DFT results

Compound & Symmetry & Case & Method & Remark & Result & experiment \\
\hline
aluminum gallium nitride AlGa$_{3}$N$_{4}$ & Pmm2 & - & PET-OMat-S (machine-learned potential) & - & isotropic shear modulus μ (Hill approximation) 111.0 GPa; VRH Young's modulus 274.2 GPa; Poisson's ratio (Voigt–Reuss–Hill average) 0.235; Vickers hardness H$_{V}$ from an empirical formula 16.75 GPa; longitudinal sound velocity v$_{l}$ (polycrystalline) 7.788 km s⁻¹; shear sound speed (polycrystalline) 4.581 km s⁻¹ & - \\
intermetallic ReNiSn & F-43m & with the lattice vectors of MnNiSn & PET-OMat-S (machine-learned potential) & - & isotropic shear modulus μ (Hill approximation) 43.18 GPa; VRH Young's modulus 118.7 GPa; C11 218.8 GPa; C12 125.9 GPa; C44 41.15 GPa; Poisson's ratio (Voigt–Reuss–Hill average) 0.374 & - \\
Na2LaYS4 & P2/m & - & SevenNet-0 (machine-learned potential) & - & isotropic shear modulus μ (Hill approximation) 21.13 GPa; VRH Young's modulus 54.35 GPa; Poisson's ratio (Voigt–Reuss–Hill average) 0.286; longitudinal sound velocity v$_{l}$ (polycrystalline) 4.548 km s⁻¹; shear sound speed (polycrystalline) 2.489 km s⁻¹; Debye temperature from elastic constants 284.6 K & - \\
intermetallic Co$_{3}$CuIn$_{2}$ & P3m1 & - & SevenNet-0 (machine-learned potential) & - & isotropic shear modulus μ (Hill approximation) 36.23 GPa; VRH Young's modulus 100.3 GPa; C11 212.1 GPa; C12 161.5 GPa; C13 92.04 GPa; C33 198.0 GPa & - \\
lanthanum palladium platinum silicide La$_{2}$Pd$_{4}$Pt$_{2}$Si & C2/m & - & PET-OMat-S (machine-learned potential) & - & isotropic shear modulus μ (Hill approximation) 38.09 GPa; VRH Young's modulus 103.6 GPa; Poisson's ratio (Voigt–Reuss–Hill average) 0.360; longitudinal sound velocity v$_{l}$ (polycrystalline) 3.998 km s⁻¹; shear sound speed (polycrystalline) 1.872 km s⁻¹; Debye temperature from elastic constants 235.0 K & - \\
ScInSe2 & P-3m1 & - & PET-MAD-S 1.6 (machine-learned potential) & - & isotropic shear modulus μ (Hill approximation) 20.51 GPa; VRH Young's modulus 52.05 GPa; C11 73.39 GPa; C12 18.40 GPa; C13 19.71 GPa; C33 75.43 GPa & - \\
Pd2Sn3 & P-3m1 & - & MACE-MPA-0 (machine-learned potential) & - & isotropic shear modulus μ (Hill approximation) 13.37 GPa; VRH Young's modulus 37.81 GPa; C11 89.50 GPa; C12 66.30 GPa; C13 66.96 GPa; C33 83.50 GPa & - \\
Fe14CoPt & I4/mmm & - & MACE-MPA-0 (machine-learned potential) & - & isotropic shear modulus μ (Hill approximation) 88.92 GPa; VRH Young's modulus 232.9 GPa; C11 273.7 GPa; C12 166.7 GPa; C13 169.3 GPa; C33 276.3 GPa & - \\
PtCo4 & I4/m & - & PET-OMat-S (machine-learned potential) & - & isotropic shear modulus μ (Hill approximation) 85.47 GPa; VRH Young's modulus 215.1 GPa; C11 242.0 GPa; C12 88.21 GPa; C13 116.5 GPa; C33 209.9 GPa & - \\
intermetallic Ni$_{2}$In & Cmcm & - & PET-OMat-S (machine-learned potential) & - & isotropic shear modulus μ (Hill approximation) 41.12 GPa; VRH Young's modulus 112.1 GPa; energy relative to the P63/mmc phase -18.83 meV per atom; Poisson's ratio (Voigt–Reuss–Hill average) 0.363; longitudinal sound velocity v$_{l}$ (polycrystalline) 4.547 km s⁻¹; shear sound speed (polycrystalline) 2.109 km s⁻¹ & - \\
cesium nickel fluoride CsNiF$_{3}$ & Pm-3m & - & DFT-PBEsol & not the ground state & isotropic shear modulus μ (Hill approximation) 40.79 GPa; VRH Young's modulus 104.8 GPa; highest Γ-point phonon frequency of the simulation cell 396.6 cm-1; maximum local spin moment 1.724 μ_B; Poisson's ratio (Voigt–Reuss–Hill average) 0.284; longitudinal sound velocity v$_{l}$ (polycrystalline) 4.857 km s⁻¹ & CsNiF3 (P63/mmc): ordered moment = 2.26 μB (for Ni, neutron diffraction) \\
intermetallic Mo$_{2}$Al$_{3}$ & I4/mmm & - & DFT (r2SCAN) & - & isotropic shear modulus μ (Hill approximation) 71.34 GPa; VRH Young's modulus 185.6 GPa; C11 192.8 GPa; C12 148.4 GPa; C13 109.2 GPa; C33 280.8 GPa & - \\
Ga$_{2}$In$_{2}$SeTe$_{3}$ & R3m & - & SevenNet-l3i5 (machine-learned potential) & - & isotropic shear modulus μ (Hill approximation) 19.26 GPa; VRH Young's modulus 49.99 GPa; C11 66.39 GPa; C12 27.82 GPa; C13 30.93 GPa; C33 59.19 GPa & - \\
As$_{4}$BeGeSiZn & C2 & ordered, space group C2 & SevenNet-0+D3(BJ) (machine-learned potential) & - & isotropic shear modulus μ (Hill approximation) 17.86 GPa; VRH Young's modulus 49.05 GPa; highest Γ-point phonon frequency of the simulation cell 460.8 cm-1; energy relative to the ordered I-4 structure -1.199 meV per atom; Poisson's ratio (Voigt–Reuss–Hill average) 0.373; longitudinal sound velocity v$_{l}$ (polycrystalline) 4.269 km s⁻¹ & - \\
MgHg2STe2 & P3m1 & - & DFT-PBEsol & - & isotropic shear modulus μ (Hill approximation) 14.12 GPa; VRH Young's modulus 38.18 GPa; C11 68.37 GPa; C12 34.56 GPa; C13 28.42 GPa; C33 68.71 GPa & - \\
intermetallic FePd$_{6}$Cu & P4/mmm & - & EAM (force field) & - & isotropic shear modulus μ (Hill approximation) 54.31 GPa; VRH Young's modulus 148.6 GPa; C11 228.9 GPa; C12 167.4 GPa; C13 166.9 GPa; C33 228.0 GPa & - \\